Simulation summary

According to r²SCAN, cubic rhenium trioxide [Pm-3m] (+2.4% biaxial strain in the (001) plane) has a cell volume per atom of 13.7 Å3/atom. As measured, unstrained ReO3 (Pm-3m) has a volume of 13.02 Å³/atom (diffraction).

According to r2SCAN+rVV10, magnesia (MgO) (+2% biaxial strain in the (110) plane) has a cell volume per atom of 9.5 Å3/atom. In the lab, unstrained MgO (Fm-3m) shows a volume of 9.28 Å³/atom (77 K, diffraction).